ZB gallium(III) arsenide, -1.5% uniaxial strain parallel to [110]; DFT-r2SCAN; volume 22.5 Å^3/atom [lab value: unstrained GaAs (F-43m): volume = 22.59 Å³/atom (diffraction)]
tetragonal ordered Hf0.5Ti0.25Zr0.25N [I-4m2, tetragonal]; PET-MAD-S 1.6 (machine-learned potential); volume 11.3 Å^3/atom
hcp elemental silver, +2% uniaxial strain parallel to [1-100]; revPBE; volume 18.4 Å^3/atom [lab value: unstrained Ag (P63/mmc): volume = 17.81 Å³/atom (diffraction)]
rhombohedral K4ZnAsP [R3m, rhombohedral]; PBE+D3; volume 35.1 Å^3/atom